La21Mn8C12Bi7 (Fm-3m): theory against experiment

Volume
- expt.: 23.86 Å³/atom (295 K, diffraction)
- calculated, r2SCAN: 24.5 Å³/atom